## HfSi, (001) film, about 8 Å thick
PBEsol results
work function: 4.1 eV

## C54 TiGe2 (space group Fddd), (010) surface, 10.7 Å film
optB88-vdW results
work function: 4.8 eV

## BaScGeSi, (010) slab, about 8 Å thick, orientation given in the ordered crystal's axes, with aluminum in place of the outermost germanium
PBE results
work function: 3.3 eV

## LiC6(10-10) (space group P6/mmm), slab thickness = 11.2 Å
PBE+D3(BJ) results
work function: 5.6 eV

## Cs2NF, (100) slab, about 7 Å thick, orientation given in the ordered crystal's axes, with potassium in place of the outermost cesium
r2SCAN results
work function: 1.0 eV

## TaW2, (001) slab, roughly 14 Å in thickness, corresponding to a {110} face of the cubic parent
rev-vdW-DF2 results
work function: 5.0 eV

## MgAg(110) (space group Pm-3m), slab thickness = 9.1 Å
revPBE results
work function: 3.6 eV

## pyrite-type palladium diselenide(100), slab thickness = 6.2 Å
LDA results
work function: 5.3 eV
measured: PdSe2 (puckered pentagonal layered, Pbca): work function 4.88 eV (film, 20 layers, Kelvin probe force microscopy)